Simulation summary

crystal  symmetry  case  experiment  functional  remark  result
cubic SrTiO3  Pm-3m  -  smallest direct gap 3.75 eV (cubic perovskite, Γ-Γ)  B3LYP  -  theoretical E$_g$^dir 3.96 eV
tetragonal LaCuOTe  P4/nmm  geometry optimized with r2SCAN  band gap 2.4 eV (powder, optical measurement)  mBJ  -  theoretical E$_g$^dir 1.46 eV
rhombohedral LaAlO$_3$  -  -  C33 411 GPa (Brillouin scattering and ultrasound), C44 121 GPa (Brillouin scattering and ultrasound), C66 93 GPa (Brillouin scattering and ultrasound)  HSEsol  -  elastic modulus C$_{33}$ 422 GPa; elastic modulus C$_{44}$ 129 GPa; elastic modulus C$_{66}$ 101 GPa
CuAlTe2  I-42d  -  -  r²SCANh  -  enthalpy of formation -0.49 eV atom⁻¹
CsCl-type RuGa  -  -  formation enthalpy -70.8 kJ/mol (powder, high-temperature direct synthesis calorimetry)  MS2  -  enthalpy of formation -0.35 eV atom⁻¹
PbBiO2Cl  Cmcm  -  optical gap 2.45 eV (at an unstated temperature, by diffuse reflectance, on a powder)  HSE06 hybrid DFT  -  theoretical E$_g$^dir 3.18 eV
wulfenite (PbMoO4)  I41/a  on the r2SCAN structure  -  HISS  -  theoretical E$_g$^dir 4.35 eV
SmPd₂Al₃  No. 191  -  -  HSE06 hybrid DFT  -  enthalpy of formation -0.98 eV atom⁻¹
skutterudite CeOs$_4$P$_{12}$  -  -  a = 8.075 Å (skutterudite)  rVV10  -  lattice constant a 8.204 Å
antifluorite Mg$_2$Ge  Fm$\bar{3}$m  -  a = 6.36 Å (CaF2 type, X-ray powder diffraction)  r²SCAN+D4  -  lattice constant a 6.347 Å
orthorhombic Ba$_2$YCu$_3$O$_7$  -  -  -  RPBE  -  magnetization M 0.00 μB per atom
NdFeO3  Pnma  -  formation enthalpy -1362 kJ/mol (298.15 K)  PBE+U  -  enthalpy of formation -2.71 eV atom⁻¹
hexagonal La2O2S  P-3m1  on the r2SCAN structure  -  G0W0 and the Bethe-Salpeter equation, for the lowest exciton, which may be dark or indirect  estimated for the indirect exciton, with the direct one at 5.00 eV  theoretical optical energy gap 4.26 eV
cubanite (CuFe2S3)  Pnma  -  bulk modulus 55.3 GPa (cubanite, single crystal, isothermal, pressure derivative assumed 4, static compression)  LDA, Reuss's bound, as under hydrostatic pressure  it relaxed far from the starting structure  bulk modulus 108 GPa
orthorhombic CsVO$_3$  Pbcm  -  a = 5.393, b = 12.249, c = 5.786 Å (diffraction, on the paper's own axes)  r²SCAN0  -  lattice constant a 5.457 Å; b-axis length 12.277 Å; c lattice constant 5.742 Å
colquiriite LiCaAlF$_6$  -  -  band gap 12.65 eV (single crystal, synchrotron VUV reflection and luminescence excitation spectra)  r²SCAN0  -  theoretical E$_g$^dir 11.66 eV
tetragonal MgF$_2$  -  -  volume 10.87 Å³/atom (diffraction)  rev-vdW-DF2  -  volume 11.1 Å3/atom
H-phase Ti$_2$AlN  -  -  -  r²SCAN+D3  -  volume 12.8 Å3/atom
chalcopyrite AgInSe$_2$  -  -  band gap 1.18 eV  HSE06+D3  -  theoretical energy gap 1.00 eV
Cu3Au-type HfRh$_3$  -  -  Debye temperature 400 K (Cu3Au type, calorimetric, annealed 3 h at 1700 °C, low-temperature specific heat)  optB86b-vdW  -  speed of sound for longitudinal waves 5.46 km/s; S-wave velocity V$_S$ 3.02 km/s; T$_{Debye}$ 403 K
C15 TaV$_2$  -  -  bulk modulus 194 GPa (C15, 298 K)  PET-MAD, Reuss's bound at 300 K, on a structure that the potential relaxed and DFT didn't  -  bulk modulus 169 GPa
LaAu2Ge2  I4/mmm  -  -  DFT-LDA  -  volume 19.9 Å3/atom
hexagonal RhPb  P6/mmm  -  formation enthalpy -33 kJ/mol (high-temperature direct synthesis calorimetry)  RPBE  -  enthalpy of formation -0.06 eV atom⁻¹
L12 ScPt3  Pm-3m  -  a = 3.958 Å (ordered Cu3Au type)  DFT (PBEsol)  -  lattice constant a 3.952 Å